DFT results

PBEsol run on trigonal Sr2BaO3 in P-3m1, #164, 17% unlike-species pairs, P3m1 ordering finished: energy of formation = -2.75 eV per atom
SevenNet-0 (machine-learned potential) run on CoNiSi4 in P4/mmm, -4.5% biaxial strain in the (001) plane, other dimensions held finished: energy relative to the unstrained cell = 55.87 meV/atom, mean in-plane stress, positive in tension = -16.98 GPa
r2SCAN run on gamma-copper iodide finished: volume = 27.7 Å³ per atom [expt.: volume 27.74 Å³/atom (diffraction)]
MACE-MPA-0+D3(BJ) (machine-learned potential) run on monoclinic HgZn3Se4 in Pm, #6, (010) in-plane biaxial strain of -1.5% finished: volume = 24.1 Å³ per atom